First-principles data

| formula | symmetry | theory | remark | highest-frequency Γ mode without LO–TO splitting [1/cm] | lab value |
|---|---|---|---|---|---|
| potassium lanthanum sulfide | No. 166 | r2SCAN+rVV10 | without LO-TO splitting | 246 | - |
| Ba₅Si₂N₆ | No. 19 | DFT (r2SCAN) | without LO-TO splitting | 790 | - |
| AlSnSbO₆ | No. 163 | DFT (r2SCAN) | without LO-TO splitting | 776 | - |
| Mn₃Fe₄V₆O₂₄ | No. 2 | r2SCAN+U | without LO-TO splitting | 963 | - |
| TaVO₄ | No. 109 | PBEsol+U | without LO-TO splitting | 836 | - |
| lanthanum(III) selenate | No. 167 | DFT (r2SCAN) | without LO-TO splitting | 971 | - |
| scandium(III) iodate | No. 148 | r2SCAN+rVV10 | without LO-TO splitting | 860 | - |
| SrSiO3 | P-1 | DFT (r2SCAN) | without LO-TO splitting | 1037 | - |
| BaAg₂Ta₂O₇ | No. 139 | DFT (r2SCAN) | without LO-TO splitting | 765 | - |
| La₂CuAlS₅ | No. 36 | DFT (r2SCAN) | without LO-TO splitting | 434 | - |
| TaCrP | No. 62 | DFT (r2SCAN) | without LO-TO splitting | 424 | - |
| CaV2O6 | C2/m | DFT (r2SCAN) | without LO-TO splitting | 1001 | highest zone-centre phonon = 958 cm⁻¹ (powder, Raman spectroscopy) |
| Cd₂Sn₂SbP₃ | No. 5 | r2SCAN+rVV10 | without LO-TO splitting | 333 | - |
| Cr₂(PO₄)₃ | No. 167 | r2SCAN+U | without LO-TO splitting | 1062 | - |
| RbLiTeO₃·2H₂O | No. 1 | DFT (r2SCAN) | without LO-TO splitting | 3221 | - |
| Ca₂Zr₃O₈ | No. 12 | DFT (r2SCAN) | without LO-TO splitting | 644 | - |